According to DFT-PBEsol, RbKCdO2 in I4mm (+1.5% biaxial strain in the (001) plane) has a volume of 23.1 Å³ per atom. According to PET-OMAD-S (machine-learned potential), BaCaGeS4 in P21/m has a volume of 24.7 Å³ per atom. At the r2SCAN+rVV10 level, FeB in P-6m2 (+0.75% uniaxial strain along [1-100]) shows a volume of 8.0 Å³ per atom. When unstrained FeB (Pnma) is measured, the volume is 8.23 Å³/atom (300 K, diffraction). According to DFT-r2SCAN, ordered Mg0.2Zn0.8O in Immm, no. 71 has a volume of 9.7 Å³ per atom. According to DFT-HSE06, RbAgSiCl6 in P312 (at 2 GPa) has a volume of 26.9 Å³ per atom. At the HSE06+D3(BJ) level, C5H7N11O6 in P-1 (at 0.5 GPa) shows a volume of 9.8 Å³ per atom. In the lab, C5H7N11O6 (P-1) at ambient pressure shows a volume of 9.97 Å³/atom (150 K, diffraction). At the SevenNet-l3i5+D3(BJ) (machine-learned potential) level, NaAgBaSe2 in Cmme, no. 67 shows a volume of 26.3 Å³ per atom. According to MACE-MPA-0 (machine-learned potential), ordered Cd0.2Zn0.8O in I4/mmm, no. 139 (+1% biaxial strain parallel to (001)) has a volume of 11.1 Å³ per atom. At the DFT-r2SCAN level, Pt2Co4TaTi in Pmm2, no. 25 (remark: doubtful) shows a volume of 13.0 Å³ per atom. At the rev-vdW-DF2 level, Hf2WNbTe8 in Pmm2, no. 25 shows a volume of 28.0 Å³ per atom. At the DFT-r2SCAN level, BiPt6Sc in P4/mmm, no. 123 shows a volume of 16.8 Å³ per atom. At the DFT-r2SCAN level, Hg3Zn5S5Se3 in P3m1 (-1% biaxial strain in the (0001) plane) shows a volume of 22.7 Å³ per atom. According to DFT-r2SCAN, ordered Cd0.25Hg0.75S0.25Te0.75 in Pmm2, no. 25 has a volume of 32.8 Å³ per atom. At the DFT-PBEsol level, Al3Cr in I4/mmm, no. 139 (-1% uniaxial deformation along [001]) (remark: not the ground state) shows a volume of 14.3 Å³ per atom. According to rVV10, ordered BiGaTe1.5S1.5 in Pm, no. 6 has a volume of 27.9 Å³ per atom. At the PET-MAD-S 1.6 (machine-learned potential) level, AgAuLa2Mg4 in Amm2, no. 38 shows a volume of 24.7 Å³ per atom. At the DFT-PBEsol level, TiZnMgO4 in Cm, no. 8 shows a volume of 11.6 Å³ per atom. At the CHGNet 0.3.0 (machine-learned potential) level, Sr2PtCu in P63/mmc (+1.5% biaxial strain in the (0001) plane) shows a volume of 32.8 Å³ per atom. According to PET-OMAD-S+D3(BJ) (machine-learned potential), ZnCaSiGeN4 in I-4, no. 82 (-1% biaxial strain parallel to (001)) has a volume of 11.6 Å³ per atom. According to MACE-MPA-0 (machine-learned potential), ordered Cd0.125Hg0.375Zn0.5Se in P3m1, no. 156 (+1.6% biaxial strain parallel to (10-10)) has a volume of 27.5 Å³ per atom. According to DFT-r2SCAN, VCsAs2O7 in C2, no. 5 (+3% biaxial strain parallel to (010)) has a volume of 19.3 Å³ per atom. At the DFT-PBEsol level, Ti4Ru5Al in P4/mmm shows a volume of 14.0 Å³ per atom. At the PET-OMat-S (machine-learned potential) level, AlReV2 in P42/mmc, no. 131 shows a volume of 14.0 Å³ per atom. According to MACE-MPA-0 (machine-learned potential), Ta5Zr3N8 in Amm2, no. 38 has a volume of 11.2 Å³ per atom.